Calculated properties

zinc-blende ZnS [#216] | r2SCAN | calculated smallest direct gap 2.720 eV; vs experimental value: band gap 3.7 eV (295 K, optical transmission)
CdI2-type SnSe$_2$, (0001) in-plane biaxial strain of -3% | PBEsol0 | calculated smallest direct gap 2.376 eV; vs experimental value: unstrained SnSe2 (P-3m1): smallest direct gap 1.62 eV (optical measurement)
MgCdZn2O4 [P3m1] | MACE-MPA-0 (machine-learned potential) | shear modulus (Hill average) 32.41 GPa | Young's modulus (Hill average) 88.55 GPa | elastic constant C11 152.6 GPa | elastic constant C12 85.06 GPa | elastic constant C13 84.14 GPa | elastic constant C33 182.0 GPa
AuGa$_3$ [#38] | PBEsol | energy of formation -0.09 eV/atom